Computed values

When SrPdSi [P2$_1$3] is calculated with DFT-r2SCAN, the ρ$_{ph}$(300 K) along the best-conducting direction (r2SCAN) is 28.98 μΩ-cm, the resistivity anisotropy ρ$_{max}$/ρ$_{min}$ (r2SCAN) is 1, the phonon-limited resistivity at 77 K from the Ziman formula (r2SCAN) is 4.45 μΩ-cm, the temperature coefficient of the phonon-limited resistivity at room temperature in r2SCAN is 0.37 % per K, the electron mean free time in the Drude model at room temperature is 25.8 fs and the plasma energy ħω_p (r2SCAN) is 2.56 eV.

When LiB [R-3m] is calculated with DFT-r2SCAN, the formation energy is -0.2 eV per atom.

When ZnPtUO$_6$ [P312] is calculated with HSE06 with spin-orbit coupling, the HSE06 spin splitting at the conduction band minimum is 144 meV, the HSE06+SOC band gap is 2.49 eV, the HSE06 spin-splitting energy ΔE at the VBM is 122 meV, the E$_g$^dir − E$_g$ (HSE06+SOC) is 0.09 eV and the valence-band-edge valley splitting calculated with HSE06 is 122 meV.

When Na$_3$YIn$_2$O$_6$ [C2/m] (temperature: 300, carriers: electrons, doping: 19) is calculated with DFT-r2SCAN, the optical dielectric constant (AMSET input) is 3.5, the low-frequency dielectric constant used as input to AMSET is 11.3, the polar phonon effective energy ħω_eff is 63 meV and the input longitudinal modulus for the AMSET calculation is 178 GPa.

We ran rev-vdW-DF2 on KMgRhF$_6$ [R3] (without spin polarization) and found that its mean atomic volume is 16 A^3/atom.

We ran r2SCAN+rVV10, averaged at 300 K on Tl$_2$SrO$_2$ [R$\bar{3}$m] and found that its average effective mass of holes is 0.86 mₑ.

When YAl$_2$SbS$_6$ [Pm] is calculated with r2SCAN+rVV10, the D$_{calc}$ is 3.10 g/cm^3, the energy above the convex hull of competing phases is 80 meV per atom and the energy of cohesion is 4.56 eV per atom.

When Zn2PoO3Cl2 [P21/m] is calculated with r2SCAN+rVV10, the total magnetic moment per atom is 0.0 Bohr magnetons per atom.

When SrLaPH [R3m] is calculated with a learned potential, which relaxed it where DFT didn't, the volume from machine-learning force field relaxation without DFT refinement is 24.29 A^3/atom, the formation energy from geometry optimization with a machine learning interatomic potential alone is -0.937 eV per atom and the energy above the hull after geometry optimization with a machine-learning force field alone is 180 meV per atom.

When cinnabar HgTe [P3121] (temperature: 300, carriers: electrons, doping: 19) is calculated with DFT-r2SCAN, the AMSET electron mobility along the second-best axis at room temperature is 64 cm²/(V s), the relative contribution of polar optical phonons to electron scattering in the pure crystal at room temperature is 97 %, the AMSET carrier mobility at an n-type doping level of 10¹⁹ cm⁻³ and T = 300 K is 243 cm²/(V s), the AMSET n-type conductivity at room temperature for n = 10¹⁹ cm⁻³ is 389 S/cm, the electron deformation potential is 0.8 eV and the optical dielectric constant (AMSET input) is 14.6.

We ran r2SCAN+rVV10 on LiAlP$_2$S$_6$ [P$\bar{3}$1c] and found that its mean atomic volume is 20 A^3/atom.

When YbTl [Pm$\bar{3}$m] is calculated with DFT-r2SCAN, the formation energy is -0.5 eV per atom.

We ran DFT-r2SCAN on CsBeP [Cmcm] and found that its total magnetic moment per atom is 0.0 Bohr magnetons per atom.

We ran r2SCAN+D3 on BaN2 [C2/m] and found that its total magnetic moment per atom is 0.0 Bohr magnetons per atom.

When YGaO [Cmcm] is calculated with r2SCAN+rVV10, from the optical spectrum, the plasma frequency of the Drude term is 4.57 eV.

When BaMgSi [P4/nmm] is calculated with DFT-r2SCAN, the mean atomic volume is 28 A^3/atom. When BaMgSi (P4/nmm) is measured, the volume is 27.88 Å³/atom (diffraction).